First-principles data

Task: estimate the r²SCAN+SOC result for Sr3MgAg2 (P4/mmm).
Answer: average DOS within approximately ±0.2 eV of the Fermi level 0.870 states/eV per atom

Task: estimate the HSE06 result for HfCuZn (Immm).
Answer: average DOS within approximately ±0.2 eV of the Fermi level 0.602 states/eV per atom

Q: What does PBEsol+SOC give for cobalt titanate (R-3)?
A: The average DOS within approximately ±0.2 eV of the Fermi level is 0.627 states/eV per atom, the maximum atom-resolved spin moment is 2.528 μ_B and the max. abs. orbital moment on a single atom is 0.164 μ_B.
Measurements on it find an ordered moment of 3.08 μB (for Co, at 1.5 K, by neutron diffraction, on a powder).

Task: estimate the BLYP result for ScLaPt2Al2 (P-3m1).
Answer: average DOS within approximately ±0.2 eV of the Fermi level 0.806 states/eV per atom

Q: What does r²SCAN+D3(BJ) give for La2HfN (Immm)?
A: The average DOS within approximately ±0.2 eV of the Fermi level is 0.748 states/eV per atom and the average Fermi velocity is 3.446 10⁵ m/s.

Q: What does BEEF-vdW give for Li2MgGa (Fm-3m)?
A: The average DOS within approximately ±0.2 eV of the Fermi level is 0.309 states/eV per atom, the average Fermi velocity is 9.523 10⁵ m/s, the direction-averaged ωp is 6.640 eV and the product of resistivity and electron mean free path, averaged over directions is 10.76 10⁻¹⁶ Ω m².

Q: What does optB88-vdW give for TaTiVN3 (P-6)?
A: The average DOS within approximately ±0.2 eV of the Fermi level is 0.264 states/eV per atom.

Q: What does HSE06 give for L12 Pt3Ge (Pm-3m)?
A: The average DOS within approximately ±0.2 eV of the Fermi level is 0.266 states/eV per atom and the average Fermi velocity is 3.881 10⁵ m/s.

Q: What does HSE06 give for AgLaCoAl2 (P4/mmm)?
A: The average DOS within approximately ±0.2 eV of the Fermi level is 0.477 states/eV per atom.

Task: estimate the LDA result for ScHfS (P4/nmm).
Answer: average DOS within approximately ±0.2 eV of the Fermi level 0.755 states/eV per atom

Task: estimate the WC result for Ni2B (I4/mcm) (-1.2% uniaxial strain along [001]).
Answer: average DOS within approximately ±0.2 eV of the Fermi level 0.621 states/eV per atom

Q: What does LDA give for WRuCoIr (Pmmm)?
A: The average DOS within approximately ±0.2 eV of the Fermi level is 0.539 states/eV per atom and the average Fermi velocity is 4.690 10⁵ m/s.

Task: estimate the MS0 result for Nb2TaMo (Fm-3m).
Answer: average DOS within approximately ±0.2 eV of the Fermi level 1.060 states/eV per atom and average Fermi velocity 6.010 10⁵ m/s

Q: What does BEEF-vdW give for MnRh2Ga (Fm-3m) (uniaxially strained by +0.75% along [001])?
A: The average DOS within approximately ±0.2 eV of the Fermi level is 0.698 states/eV per atom, the average Fermi velocity is 2.345 10⁵ m/s, the spin polarization around the Fermi energy is 73.91 %, the maximum atom-resolved spin moment is 3.564 μ_B, the strain energy is 0.371 meV/atom and the uniaxial stress (+ tensile, − compressive) is 1.151 GPa.

Q: What does MS-B86bl give for Mg4Cu3Ga (P4/mmm) (at the lattice parameters of Mg4Au3Ga) (remark: doubtful)?
A: The average DOS within approximately ±0.2 eV of the Fermi level is 0.342 states/eV per atom.

Task: estimate the r²SCAN+SOC result for MgSc2Ag (Fm-3m).
Answer: average DOS within approximately ±0.2 eV of the Fermi level 0.837 states/eV per atom and average Fermi velocity 3.589 10⁵ m/s